Crystal & Symmetry & System & Method & Remark & Result & observed \\
\hline
Pt$_3$CoSi$_8$ & Cmmm & +3% strain applied along the [001] axis & PBE & doubtful & energy relative to the unstrained structure 5.054 meV/atom & - \\
Pt$_{10}$LaNa & P6/mmm & - & optB88-vdW & - & N(E) within ~0.4 eV of E$_F$ 0.672 states/eV per atom & - \\
Si$_7$C & P-43m & (001)-plane biaxial strain: -4.5% & CHGNet 0.3.0 (machine-learned potential) & - & volume per atom 16.7 Å³ per atom & - \\
gadolinium scandate & Pmm2 & - & MS2 & - & net spin moment 1.40 μB/atom & - \\
NbYCS & R3m & - & PBEsol & - & volume per atom 15.4 Å³ per atom & - \\
AlGaInP$_3$ & Cm & - & PBEsol & - & min. optical phonon freq. at Γ (imag. as negative) 79.26 cm^-1; ε$_∞$ (isotropic average) 9.947; mean long-wavelength refractive index 3.154 & - \\
ordered MgS$_{0.25}$Se$_{0.25}$Te$_{0.5}$ & P$\bar{4}$2m & (001)-plane biaxial strain: -0.5% & PBEsol & - & min. optical phonon freq. at Γ (imag. as negative) 55.97 cm^-1; ε$_∞$ (isotropic average) 5.135; mean long-wavelength refractive index 2.266 & - \\
Sn6S3SeTe2 & C2/m & - & r2SCAN & - & computed bandgap 0.00 eV & - \\
Sb$_2$Te$_2$Se & - & sheet, in-plane strain: +2%, biaxial & PBE+D3(BJ) & - & computed bandgap 0.78 eV & - \\
SiGe & R3m & - & HSEsol & - & computed bandgap 0.90 eV & Si0.5Ge0.5 (alloy, amorphous): optical gap 1.45 eV (film, hydrogenated a-Si,Ge:H, about 50 at.% Ge, glow discharge, Tauc plot) \\
Cd$_2$SSe & P3m1 & - & PET-OMat-S (machine-learned potential) & - & volume per atom 28.0 Å³ per atom & - \\
SnAgSc & P-62m & - & PBEsol & - & N(E) within ~0.2 eV of E$_F$ 0.215 states/eV per atom & - \\
C15 Zn$_2$Mg & Fd-3m & R32 starting configuration & PBE & doubtful: it includes the strain energy of another functional's geometry & ΔH$_f$ -0.13 eV per atom & Zn2Mg (Zn2Mg type (C14), P63/mmc): formation enthalpy -32.7 kJ/mol (298 K) \\
Al2Cu & P4/mmm & - & revPBE & doubtful & mean Fermi velocity ⟨v$_F$⟩ 10.04 10⁵ m/s & - \\
niobium disulphide & P-3m1 & - & PBE+D3(BJ) & - & ΔH$_f$ -1.14 eV per atom & NbS2 (phase not stated): formation enthalpy -356 kJ/mol (298.15 K) \\
Sn$_2$BiLiO$_6$ & R3 & under 6 GPa & PBEsol & - & electron effective mass 0.88 m0 & - \\
SnCdCu$_2$O$_4$ & P-3m1 & - & PBEsol & - & lattice parameter along the a axis 3.411 Å; c-axis lattice parameter 11.49 Å; calculated density 6.056 g/cc; avg. NN distance r$_{NN}$ 1.900 Å; shortest Sn–neighbor distance in the first coordination shell 2.215 Å; longest Sn bond length in the first coordination shell 2.215 Å & - \\
HgCd$_5$STe$_5$ & Cm & - & GLLB-SC & - & electron effective mass 0.08 m0 & - \\
BaAl2SnO6 & R32 & at 5 GPa & PBEsol & - & volumetric strain -2.948 % & - \\
Bi$_4$Zn$_4$CaSr & P2/m & - & SevenNet-l3i5 (machine-learned potential) & - & min. optical phonon freq. at Γ (imag. as negative) 23.88 cm^-1 & - \\
CaIrO3 & Cmcm & +1.6% biaxial strain in the (001) plane & PBEsol & - & lattice parameter along the a axis 3.227 Å; cell length b 9.835 Å; c-axis lattice parameter 7.191 Å; calculated density 8.158 g/cc; avg. NN distance r$_{NN}$ 2.072 Å; shortest O–neighbor distance in the first coordination shell 1.965 Å & CaIrO3 (post-perovskite, Cmcm): a = 3.147, b = 9.859 Å (Cmcm setting, diffraction, on the paper's own axes) \\
calcite calcium carbonate & R-3c & under 6 GPa & MACE-MPA-0 (machine-learned potential) & - & volume per atom 11.7 Å³ per atom & CaCO3 (R-3c) at ambient pressure: volume 12.23 Å³/atom (298 K, diffraction) \\
Bi$_2$Te$_2$S & - & sheet & PBE & without LO-TO splitting & highest Γ-point phonon frequency 217 cm^-1 & - \\
NbW & Pm-3m & under 4 GPa & PET-OMat-S (machine-learned potential) & - & VRH shear modulus G 60.88 GPa; Hill-averaged Young's modulus 168.6 GPa; c$_{11}$ 358.2 GPa; c$_{12}$ 187.4 GPa; c$_{44}$ 48.40 GPa; ν (Hill average) 0.385 & - \\
NdLaO$_3$ & P3m1 & ε$_{biax}$ = +1% in the (0001) plane, all other strains zero & PBE & - & maximum local spin moment 2.802 Bohr magnetons; energy relative to the unstrained structure 2.653 meV/atom; average in-plane stress (σ$_{xx}$ + σ$_{yy}$)/2 (tensile > 0) 2.980 GPa & - \\
nickel antimonide & Fm-3m & - & PBEsol & - & volume per atom 17.4 Å³ per atom & NiSb (P63/mmc): volume 17.28 Å³/atom (diffraction) \\
Ga$_2$YLaO$_6$ & P4/mmm & - & PBE & - & electron effective mass 0.58 m0 & - \\
Ga$_2$InN$_3$ & P3m1 & - & PBEsol & - & computed lowest direct bandgap 0.462 eV & - \\
Rh$_8$Mn$_3$CdO$_{16}$ & P-4m2 & - & PBE+U & - & maximum local spin moment 4.570 Bohr magnetons & - \\
zincblende boron phosphide & F-43m & - & PBEsol & - & calculated density 3.005 g/cc; avg. NN distance r$_{NN}$ 1.957 Å; lattice parameter along the a axis 4.520 Å; ⟨d⟩ from the B site to its 4 NNs 1.957 Å & density 2.9 g/cm³ (cubic, 298 K), a = 4.538 Å (diffraction) \\
Ti3Co3Ge2Si & P-6 & -2% biaxial strain in the (0001) plane & PBEsol & - & volume per atom 12.8 Å³ per atom & - \\
Bi$_3$SbTe$_6$ & - & sheet & r2SCAN & doubtful & conduction band minimum below the vacuum level 4.39 eV & - \\